Simulation summary

- orthorhombic Sr$_{3}$CaGe$_{2}$ (010) surface (Ibam), Sr termination above Ge, from the bulk band edges: r²SCAN ionization potential 2.29 eV
- CuGa(Te$_{0.25}$Se$_{0.75}$)$_{2}$ (I$\bar{4}$2d), random substitutional alloy: r²SCAN+rVV10 mixing energy 14.9 meV/atom, interaction parameter 0.159 eV per shared site, density 5.74 g/cm³, volume above Vegard's law 0.1 %
- monoclinic CoTi$_{2}$S$_{4}$ (C2/m), (Co_Ti + Ti_Co) defect complex, charge: 0: r²SCAN energy to exchange two nearby atoms 0.91 eV
- orthorhombic Sr$_{3}$BiP (100) surface (Pnma), 2 Sr termination above Bi: r²SCAN+rVV10 empty surface states below conduction bottom 0.23 eV, tensile surface stress averaged over directions 0.0 N/m
- LaCu2 (P6/mmm), (10-11) surface, ending in Cu over La: r²SCAN tensile surface stress averaged over directions 0.8 N/m
- BaSi2-type SrGe$_{2}$ (101) surface, Ge termination above 3 Ge, from the bulk band edges: HSE ionization potential 4.02 eV
- cubic Si(CN$_{2}$)$_{2}$ (Pn$\bar{3}$m), vacancy on the N sublattice: r²SCAN with HSE06 band edges (remark: The perfect crystal gains by a distortion that a defect or a carrier set off in another calculation, so it is probably unstable at 0 K, and these numbers are for the undistorted form; From another starting structure this defect rearranged the whole cell, so a lower form exists, its energies are upper limits, and its levels may be wrong) emission width at 300 K (hole capture at charge 0) 1.01 eV
- hexagonal TmRe$_{2}$ (P6$_{3}$/mmc), (Re_Tm + Tm_Re) defect complex, charge: 0: r²SCAN energy to exchange two nearby atoms 4.10 eV
- Mg2Ir5GaB2 (P4/mbm), (210) surface, ending in Mg over IrGa (out of Ir3Ga) and Mg and, on the other side, ending in Mg over 2 Ir (out of Ir3Ga) and Mg: r²SCAN mean surface energy 2.18 J/m², mean tensile surface stress averaged over directions 2.5 N/m
- AlN, complex of an Y dopant on an Al site and an Y dopant on an Al site: HSE binding energy (positive if they attract) (Fermi level at the valence band's top) -0.19 eV, binding energy (positive if they attract) (Fermi level at mid-gap) -0.14 eV, binding energy (positive if they attract) (Fermi level at the conduction band's bottom) -0.01 eV, binding energy (positive if they attract) (between neutral defects) -0.14 eV
- In (I4/mmm), dilute V solute: r²SCAN (remark: it replaces In) heat of solution from its element 0.70 eV, heat of solution at saturation 1.07 eV, change of volume -18.1 Å³ per solute atom, solute moment 3.0 μB
- Mo$_{0.639}$W$_{0.361}$Se$_{2}$ (P6$_{3}$/mmc), random substitutional alloy: r²SCAN+rVV10 mean nearest neighbour distances (Mo–Se) 2.53 Å, mean nearest neighbour distances (W–Se) 2.53 Å
- PtSi3As2 (P1), O on As's site, site 1a at 0.94 0.56 0.59: r²SCAN with HSE06 band edges zero phonon line (electron capture at charge +1) 0.51 eV, relaxation energy (electron capture at charge +1) 0.49 eV, mean phonon energy (electron capture at charge +1) 11 meV, lower bound on the Huang Rhys factor (electron capture at charge +1) 46.3, classical barrier to nonradiative capture (electron capture at charge +1) 0.00 eV
- MgAl2S4 (Pnma), S vacancy, site 8d at 0.16 0.5 0.24, in the growth that favours it most: r²SCAN with HSE06 band edges (remark: further charges may be stable) formation energy with Fermi level at valence band top (charge +2) -2.85 eV, formation energy with Fermi level at valence band top (charge +1) -0.45 eV, formation energy with Fermi level at valence band top (charge 0) 1.89 eV, formation energy with Fermi level at valence band top (charge -1) 5.77 eV, formation energy with Fermi level at valence band top (charge -2) 10.07 eV
- rhombohedral ZnAlPSe (11$\bar{2}$0) surface (R3m), ZnAlPSe termination above ZnAlPSe: r²SCAN outer atoms move out from slab middle (Zn) -0.39 Å, outer atoms move out from slab middle (P) 0.13 Å, outer atoms move out from slab middle (Al) -0.51 Å, outer atoms move out from slab middle (Se) 0.22 Å
- triclinic Ge$_{7}$Si$_{25}$ (110) surface (P1), Ge$_{2}$Si$_{6}$ termination above 8 Si, from the bulk band edges: HSE ionization potential 5.13 eV
- triclinic Rb$_{2}$Sb$_{2}$Se$_{3}$S (P1): r²SCAN+rVV10 nearest neighbours (Sb–S) 2.42 Å, nearest neighbours (Sb–Se) 2.57 Å, nearest neighbours (Rb–Se) 3.35 Å, nearest neighbours (Rb–S) 3.36 Å
- hexagonal SnTaS$_{2}$ (P6$_{3}$/mmc): r²SCAN volume 21.0 Å³ per atom [expt.: volume 20.49 Å³/atom (diffraction)]
- monoclinic In$_{3}$AlN$_{4}$ (Cm), Sn dopant on an In site, site 2a at 0.49 0 0.49: HSE transition level above valence band (+1/0) 1.40 eV, transition level below conduction band (+1/0) 0.01 eV
- Cs3Cr2Br9 (P63/mmc), (10-11) surface, ending in Br over Cs: r²SCAN+U+rVV10 filled surface states above valence top 0.27 eV, empty surface states below conduction bottom 0.15 eV, tensile surface stress averaged over directions 0.0 N/m
- Ge, complex of a substitutional P impurity and the vacancy: r²SCAN binding energy (positive if they attract) (P_Ge(+1) + v_Ge(-1) → P_Ge–v_Ge(0)) 0.78 eV, binding energy (positive if they attract) (P_Ge(+1) + v_Ge(-2) → P_Ge–v_Ge(-1)) 0.97 eV, binding energy (positive if they attract) (P_Ge(+1) + v_Ge(-3) → P_Ge–v_Ge(-2)) 1.16 eV, binding energy (positive if they attract) (P_Ge(+1) + v_Ge(-4) → P_Ge–v_Ge(-3)) 1.28 eV
- tetragonal AgZn$_{2}$AlTe$_{4}$ (110) surface (I$\bar{4}$2m), Te termination above 2 Zn, from the bulk band edges: HSE ionization potential 5.72 eV
- orthorhombic ZrGe$_{2}$ (Cmcm), dilute limit of Au doping: r²SCAN (remark: it replaces Ge; with a chemical potential of -0.13 eV for the replaced atom) heat of solution from its element -0.25 eV
- monoclinic TiGe$_{2}$O$_{6}$ (C2/c), vacancy on the O sublattice, site 8f at 0.13 0.52 0.44, in the growth that favours it most: r²SCAN with HSE06 band edges formation energy with Fermi level in mid gap -0.19 eV